DFT results

Compound; Symmetry; System; lab value; Functional; Remark; Result
Ni2ZrSi2; I4/mmm; scandium substitutional on zirconium, 1 in 5; -; HISS; -; density of states within about 0.4 eV of the Fermi level 0.364 states/eV per atom
HgCaI2(11-20) slab; R-3m; 6.6 Å film; -; N12; -; electron affinity 2.3 eV
Nb2Pd9Bi; P4/mmm; neutral Pd vacancy (site 1 of 4), 24-atom cell, from the pure elements; -; DFT-HSE06; doubtful: it includes the strain energy of another functional's geometry; formation energy 0.9 eV
Zn3Mg4(0001) slab; P63/m; 11.5 Å film; -; optB88-vdW; -; density of states within about 0.2 eV of the Fermi level 0.413 states/eV per atom
NaCl-type tin telluride; -; sodium substitutional on tin, 1 in 16; -; DFT-HSE06; -; calculated gap between filled and empty levels 0.000 eV
SnGa2ZnSr; Imm2; neutral native tin interstitial, 25-atom cell; -; r2SCAN+rVV10; -; density of states within about 0.4 eV of the Fermi level 0.283 states/eV per atom
BaCaZnIn; F-43m; Hf substituting for Ca, 1 in 8; -; r2SCAN+D3(BJ); doubtful; substitution energy 1.5 eV
InAlSr6O2; Fm-3m; -; -; vdW-DF-cx; -; bulk modulus 43 GPa
W2V2TaSi10; I4/mmm; germanium substitutional on silicon (next to 5 Si, 4 V and 1 W), 10% Ge; -; DFT-PBEsol; -; density of states within about 0.4 eV of the Fermi level 0.284 states/eV per atom
AlGaZn2Ca; I-4m2; -; -; DFT-HSE06; -; density of states within about 0.4 eV of the Fermi level 0.300 states/eV per atom
YCoSn; Pnma; (100) surface, 3.6 Å film; -; DFT-r2SCAN; -; electron affinity 3.4 eV
MgGeP2; I-42d; W substituting for Mg, 12.5% W; -; DFT-HSE06; -; calculated gap between filled and empty levels 0.799 eV
Ni3GeSe4(100) slab; I-42m; 5.4 Å film; -; vdW-DF-cx; doubtful: it includes the strain energy of another functional's geometry; surface energy 0.6 J/m2
Co2CuSi2; P4/mbm; Fe substituting for Co, 1 in 12; -; DFT-PBEsol; -; substitution energy 0.2 eV
Rb2TaF2Br4; C2/m; Cl substituting for Br (site 2 of 2), 1 in 16; -; r2SCAN+SOC; doubtful: it includes the strain energy of another functional's geometry; substitution energy -0.4 eV
Bi4SrBaO12; C2/m; -; -; DFT-r2SCAN; -; energy of mixing from SrBi2O6 and BaBi2O6 in the P-31m structure 6.198 meV/atom
In4Mg7Ca3; P-1; -; -; DFT-HSE06; -; density of states within about 0.4 eV of the Fermi level 0.381 states/eV per atom
1T-chromium ditelluride; -; -; a = 3.788, c = 6.103 Å (powder X-ray diffraction); rev-vdW-DF2; -; "lattice constant a 3.789 Å; lattice constant c 6.079 Å"
MnCuGa; P-62m; (10-10) surface, 8.1 Å film; -; DFT-PBEsol; -; work function 4.6 eV
Cd3Zn3S2Te4; Pm; -; -; Stillinger-Weber (force field); -; volume 28 Å³/atom
β′-Mg9Si5; -; -; -; DFT-HSE06; -; formation energy -0.1 eV/atom
Ca2YZn3; P4/mmm; -; -; DFT-PBEsol; -; formation energy -0.3 eV/atom
Na4CdAs2; R-3m; (11-20) surface, 10.2 Å film; -; DFT-HSE06; -; calculated smallest direct gap 1.115 eV
IrZn2Ge; P63/mmc; (0001) surface, 4.1 Å film; -; HISS; -; calculated band gap 0.0 eV